DFT results

* SnZr₂ in Pnma: HSE12s density of states N(E) averaged over approximately EF ± 0.4 eV 0.690 states/eV per atom
* Cl₅Cs₂IrO(0 0 1) slab in Cmcm, 17.3 Å film: r²SCAN ionization potential 6.52 eV
* orthorhombic Al₆Mn, In-for-Mn substitution, 1 in 4: SevenNet-0 (machine-learned potential) substitutional energy 2.69 eV
* C₃Mo₈P in P422: optB88-vdW density of states N(E) averaged over approximately EF ± 0.4 eV 0.691 states/eV per atom
* Fe₄S₄Se₃Te in Cm: mBEEF hole conductivity effective mass (directional harmonic mean) 0.664 m₀, enthalpy of mixing ΔH_mix from the P2/m end members FeSeS and FeTeS 20.18 meV per atom
* Ge₅Sn in C222₁, Ga-for-Ge substitution (site 2 of 4), 1 in 20: PET-OMat-S (machine-learned potential) substitutional energy 0.04 eV
* RhSc₃Zn₈ in Cm: r²SCAN unit cell dimension a 8.782 angstrom, b-axis lattice constant 5.070 angstrom, lattice constant c 8.874 angstrom
* NiO₅Ti₂ in Cmcm: HSE06 largest local magnetic moment (spin contribution) 1.732 μB
* NiAl₂O₄ (nickel aluminum oxide) in I4₁/amd, P-for-O substitution, 1 in 16: PBEsol density of states N(E) averaged over approximately EF ± 0.4 eV 0.313 states/eV per atom, electron spin polarization in an energy window around EF -86.44 %, net magnetic moment of the simulation cell (spin only) 5 μB, largest local magnetic moment (spin contribution) 1.456 μB
* InSb₂Te₄ in R-3m, 2D sheet, 2 layers: r²SCAN+D3(BJ) ⟨dNN⟩ 3.033 angstrom, out-of-plane distance between the outermost atoms 24.67 angstrom, mean interlayer distance 13.70 angstrom
* Al₃As₈Ga₂In₃ in Cm, neutral Al vacancy defect (site 3 of 3), 48-atom cell, from the pure elements: LDA (remark: doubtful: it includes the strain energy of another functional's geometry) E_form 3.25 eV
* FeZr₃ in Cmcm: r²SCAN unit cell dimension a 3.256 angstrom, b-axis lattice constant 10.92 angstrom, lattice constant c 8.969 angstrom, density 6.863 g/cm³, ⟨dNN⟩ 2.575 angstrom, Zr–neighbour distance averaged over the 2 closest atoms 2.579 angstrom; vs measured: a = 3.322, b = 10.973, c = 8.822 Å (polycrystal, powder XRD, on the paper's own axes)
* C₈Hf₂Nb₃Ta₃ in C2/m, Ti-for-Hf substitution, 1 in 4: r²SCAN unit cell dimension a 11.00 angstrom, b-axis lattice constant 6.348 angstrom, lattice constant c 6.362 angstrom, mean distance between the dopant and its 6 nearest neighbours 2.217 angstrom, relative change in mean atomic volume -1.119 %
* Ge₂Si₆TaTi₃ in C222: PBEsol density of states N(E) averaged over approximately EF ± 0.4 eV 0.283 states/eV per atom
* TaRh2Ga in P4/mmm, (110) surface, 6.1 Å film: HSE06 calculated band-gap energy 0.00 eV
* N₂SbU₂(11-20) slab in P-3m1, 7.6 Å film: HSE06 density of states N(E) averaged over approximately EF ± 0.2 eV 0.121 states/eV per atom, electron spin polarization in an energy window around EF 35.34 %, largest local magnetic moment (spin contribution) 1.431 μB